Simulation summary

monoclinic Pt₁₆BiAs [C2/m] by DFT-PBEsol => enthalpy of formation 0.00 eV/atom
orthorhombic Cs₂TlBr₃ [Immm] by DFT-HSE06 => calculated band-gap energy 4.56 eV
orthorhombic CClN [Pmmn], under an applied pressure of 4.5 GPa by HSE06+D3 => cell volume per atom 16.0 Å³/atom; vs experiment: CClN (Pmmn) at ambient pressure: volume 21.63 Å³/atom (diffraction)
orthorhombic MgCd₃O₄ [Cmmm], Imma ordered phase by SevenNet-0 (machine-learned potential) => cell volume per atom 12.8 Å³/atom
tetragonal Cu₈Pb [I4/mmm] by DFT-r2SCAN => calculated band-gap energy 0.00 eV
ReSSe [P63mc] by SevenNet-l3i5 (machine-learned potential) (remark: doubtful: it includes the strain energy of another functional's geometry) => enthalpy of formation -0.17 eV/atom
hexagonal WO3 [P6/mmm], +2% biaxial strain in the (11-20) plane, other dimensions held by PET-OMat-S (machine-learned potential) => E_strain 17.62 meV atom⁻¹, average in-plane stress (tensile positive) 8.666 GPa
cubic Ca₃GeO₅ [P4̄3m], under biaxial strain of -1.5% in the (001) plane, other dimensions fixed by DFT-PBEsol => calculated band-gap energy 2.62 eV
cubic Ru₃As [Pm3̄n] by SevenNet-0 (machine-learned potential) => cell volume per atom 14.1 Å³/atom
CBrN [Pmmn] by r2SCAN+D3(BJ)-ATM => enthalpy of formation 0.38 eV/atom; vs experiment: formation enthalpy 33.58 kcal/mol (298 K)
orthorhombic HfCoSi [Pnma], under biaxial strain of +2.4% in the (001) plane, other dimensions fixed by BLYP => calculated band-gap energy 0.00 eV
monoclinic In₄AlN₅ [Cm], -1.5% (001) biaxial strain by DFT-r2SCAN => cell volume per atom 14.2 Å³/atom
tetragonal FeRu₄In₅ [P4/mmm], under an applied pressure of 7.5 GPa by DFT-PBEsol => magnetization M 0.21 Bohr magnetons per atom
cubic NaBa₂O₆Br [Fm3̄m] by MACE-MPA-0 (machine-learned potential) => cell volume per atom 14.3 Å³/atom
tetragonal CrPt₂In [P4/mmm], +2.4% (001) biaxial strain by DFT-PBEsol (remark: doubtful) => E_strain 10.83 meV atom⁻¹
tetragonal Mn₂FeCoC₄ [I4̄], -1.2% axial strain in the [001] direction by MACE-MPA-0 (machine-learned potential) => E_strain 0.325 meV atom⁻¹, σ_uniaxial (tensile > 0) -0.910 GPa